{"formula": "alpha-germanium monoselenide", "sg": "No. 62", "xc": "optB86b-vdW", "volume [Å³ per atom]": 23.2, "expt.": "volume 22.57 Å³/atom (diffraction)"}
{"formula": "alpha-dibismuth trimolybdenum dodecaoxide", "case": "arsenic incorporated on the molybdenum sublattice", "xc": "the study of a defect (r2SCAN, against HSE06's band edges, with one trapped carrier's self-interaction removed)", "defect's formation energy in mid-gap, under the growth that favours it [eV]": 0.88}
{"formula": "Zn8MnAl15O32", "sg": "No. 12", "xc": "r2SCANh", "energy of formation [eV per atom]": -2.87}
{"formula": "Sc16Co24Ir7Pd", "sg": "C2/m", "case": "(20-1) surface", "xc": "r2SCAN meta-GGA", "surface energy [J/m²]": 1.94}
{"formula": "ordered GaSe0.5S2.5", "sg": "No. 1", "xc": "r2SCAN+rVV10", "energy of formation [eV per atom]": -0.34}
{"formula": "(0001)-oriented GaSnS3 surface", "sg": "No. 162", "xc": "r2SCAN+rVV10", "surface energy [J/m²]": 0.12}
{"formula": "pseudobrookite-type Sc2TiO5", "xc": "the study of doping limits (r2SCAN, against HSE06's band edges)", "p-type doping limit above the valence-band top [eV]": 2.40, "n-type doping limit below the conduction-band bottom [eV]": 0.62}
{"formula": "mertieite (Pd8Sb3)", "xc": "r2SCAN meta-GGA", "net moment [μB per atom]": 0.00}
{"formula": "(0001)-oriented La5Si3 surface", "sg": "No. 193", "xc": "r2SCAN+rVV10", "surface energy [J/m²]": 0.94}
{"formula": "diamond-cubic germanium", "sg": "No. 227", "xc": "r2SCANh", "theoretical band gap [eV]": 0.87}
{"formula": "MgZr2O5", "sg": "No. 63", "xc": "r2SCAN meta-GGA", "volume [Å³ per atom]": 13.5}
{"formula": "inverse Heusler Fe2CoGa", "case": "dilute Bi impurity", "xc": "r2SCAN meta-GGA", "heat of solution of Bi [eV]": 2.38, "heat of solution of Bi at saturation [eV]": 2.38, "change of volume by one atom of Bi [Å³]": 11.2}
{"formula": "Rh3SnBi2", "sg": "No. 63", "xc": "r2SCAN meta-GGA", "density [g/cm³]": 11.49, "energy above competing phases [meV/atom]": 8, "cohesive energy [eV/atom]": 4.29, "states at Fermi level [per eV per atom]": 0.48}
{"formula": "HfTiSb", "sg": "Pnma", "xc": "r2SCAN meta-GGA", "largest atomic moment [μB]": 0.56, "magnetisation [T]": 0.00, "size of the spin polarisation at Fermi level [%]": 0.00, "lead of parallel spins over the best other order [meV per magnetic atom]": -6}
{"formula": "B82-Zr2Al", "sg": "No. 194", "xc": "DFT (PBEsol)", "volume [Å³ per atom]": 20.0}
{"formula": "Y2Ge", "sg": "P-62m", "case": "pH: 7", "xc": "a Pourbaix diagram (r2SCAN, with tabulated energies of ions and oxides)", "driving force to decompose in water at pH 7 and 0 V [eV per atom]": 3.55, "share of its atoms other than O and H that dissolve or leave as gas at pH 7 and 0 V [%]": 33, "volume of the solids with oxygen that it turns into at pH 7 and 0 V, over its own": 0.8}
{"formula": "Y5N", "sg": "No. 166", "xc": "r2SCAN meta-GGA", "largest atomic moment [μB]": 0.19, "magnetisation [T]": 0.04, "size of the spin polarisation at Fermi level [%]": 28, "lead of parallel spins over the best other order [meV per magnetic atom]": -39}
{"formula": "(0001)-oriented La6Ir2Cu surface", "sg": "No. 162", "xc": "DFT (PBEsol)", "work function [eV]": 3.15}
{"formula": "PrGd7Mo12O48", "sg": "No. 8", "xc": "HSE06 hybrid DFT", "remark": "4f levels left out", "theoretical band gap [eV]": 5.07}
{"formula": "(0001)-oriented Li2SnN2 surface", "sg": "No. 164", "xc": "r2SCAN+rVV10", "surface energy [J/m²]": 0.68}
{"formula": "(110)-oriented CuV3O8 surface", "sg": "No. 12", "xc": "r2SCAN+rVV10", "remark": "the crystal distorts in a learned potential", "semilocal electron affinity [eV]": 6.05, "semilocal ionisation energy [eV]": 6.26}
{"formula": "(114)-oriented Ba3Pt4As4 surface", "sg": "No. 71", "xc": "r2SCAN meta-GGA", "surface energy [J/m²]": 0.55}
{"formula": "(110)-oriented chalcopyrite AGSe surface", "xc": "r2SCAN+rVV10", "semilocal ionisation energy [eV]": 5.64, "semilocal electron affinity [eV]": 4.71}
{"formula": "ordered Cd0.5Zn0.5Se0.5S0.5", "sg": "No. 160", "xc": "r2SCAN meta-GGA", "density [g/cm³]": 5.01, "energy above competing phases [meV/atom]": 86, "cohesive energy [eV/atom]": 2.79}
{"formula": "12R-Cs2NaAlF6", "xc": "r2SCAN meta-GGA", "net moment [μB per atom]": 0.00}
{"formula": "ZnTi4N3", "sg": "No. 194", "xc": "r2SCANh", "theoretical band gap [eV]": 0.00}
{"formula": "Al2Te2Se", "sg": "Cc", "xc": "r2SCAN+rVV10", "net moment [μB per atom]": 0.00}
{"formula": "beta-Al2TiO5", "sg": "Cmcm", "xc": "r2SCAN meta-GGA", "bulk modulus [GPa]": 203}
{"formula": "(30-31)-oriented SrCo2Al9 surface", "sg": "No. 191", "case": "spin-unpolarized", "xc": "r2SCAN meta-GGA", "surface energy [J/m²]": 1.47}
{"formula": "tetradymite-type Bi2Te2Se", "sg": "No. 166", "case": "fluorine in an interstitial position", "xc": "a hydrogen-like model (on r2SCAN+rVV10's band mass)", "remark": "a hydrogen-like estimate", "defect's acceptor level, above the valence-band top [eV]": 0.00, "defect's deepest level, from the nearer band edge [eV]": 0.00}
{"formula": "(100)-oriented Sc6Os7Al16 surface", "sg": "No. 225", "xc": "r2SCAN+rVV10", "surface energy [J/m²]": 2.16}
{"formula": "(001)-oriented Cu3GeSe4 surface", "sg": "No. 121", "xc": "r2SCAN meta-GGA", "surface energy [J/m²]": 0.51}